DFT results

Compound & Space group & System & Functional & Result & experimental value \\
\hline
sodium calcium bismuth nitride NaCa$_{3}$Bi$_{2}$N$_{4}$ & Pmmm, No. 47 & - & DFT (r2SCAN) & net moment 0.00 μB/atom & - \\
Tl$_{2}$Ta$_{2}$CS$_{2}$ & R$\bar{3}$m, No. 166 & - & DFT (r2SCAN) & spin polarisation of the current, negative for the minority spin 0.00 %; lowest plasma frequency of any direction 2.38 eV; highest plasma frequency of any direction 6.57 eV; resistivity times mean free path 15.4 10⁻¹⁶ Ω m²; resistivity times mean free path, along the best axis 11.3 10⁻¹⁶ Ω m²; resistivity times mean free path, along the worst axis 56.9 10⁻¹⁶ Ω m² & - \\
CdS & F-43m & temperature: 300, grain: 50 & Boltzmann equation in PET-MAD, on a structure that the potential relaxed and DFT didn't & mean lattice thermal conductivity at 300 K by the Boltzmann equation in a learned potential 14.20 W/(m K); lattice thermal conductivity in its best direction at 300 K by the Boltzmann equation in a learned potential 14.20 W/(m K); lattice thermal conductivity in its worst direction at 300 K by the Boltzmann equation in a learned potential 14.20 W/(m K); ratio of the best direction's lattice thermal conductivity to the worst's at 300 K by the Boltzmann equation in a learned potential 1.00; mean lattice thermal conductivity with one isotope of each element at 300 K by the Boltzmann equation in a learned potential 14.92 W/(m K); mean width of the phonons, as a share of their frequency, at 300 K by the Boltzmann equation in a learned potential 1.02 % & CdS (P63mc): thermal conductivity = 16 W/(m K) (300 K) \\
NaLa3In2Se8 & I-42d & - & DFT (r2SCAN) & net moment 0.00 μB/atom & - \\
intermetallic LuCuAl$_{4}$ & I4/mmm, No. 139 & (114) surface & DFT (r2SCAN) & surface energy 1.34 J/m2 & - \\
FeAl$_{2}$P$_{3}$O$_{12}$ & R3c, No. 161 & - & r²SCAN+U & largest atomic moment 3.93 μB; magnetisation 0.00 T; lead of parallel spins over the best other order -19.3 meV per magnetic atom & - \\
intermetallic Cu$_{3}$Zn$_{3}$In & I4mm, No. 107 & - & DFT (r2SCAN) & net moment 0.00 μB/atom & - \\
intermetallic CuBe & P2$_{1}$3, No. 198 & - & isotropic Eliashberg theory in PBEsol & superconducting temperature by isotropic Eliashberg theory 4.7 K & - \\
intermetallic CaPr$_{2}$Y$_{2}$Zn$_{3}$ & P4/mmm, No. 123 & - & DFT (r2SCAN) & density 5.24 g/cm³; energy above competing phases 19 meV/atom; states at Fermi level 0.87 per eV per atom & - \\
BaGe2Te5 & R32 & - & r²SCAN+rVV10 & volume 37.2 Å³/atom & - \\
rhombohedral cuprous ferrite & - & temperature: 300 & Boltzmann equation in r²SCAN+U & mean width of the phonons, as a share of their frequency, at 300 K by the Boltzmann equation in r2SCAN+U 2.03 %; share of the lattice thermal conductivity that is tunnelling between modes at 300 K by the Boltzmann equation in r2SCAN+U 0.68 % & - \\
G-phase Co$_{16}$Ta$_{6}$Si$_{7}$ & - & - & DFT (r2SCAN) & bulk modulus 244 GPa & - \\